Compound; Symmetry; System; experimental value; Theory; Calculated band gap [eV]
wurtzite ZnTe; P63mc; -2.4% biaxial strain in the (10-10) plane; ZnTe (P63mc): band gap 2.3 eV (nanostructure, micro-photoluminescence of single nanowires at room temperature); hybrid DFT (HSE06); 2.2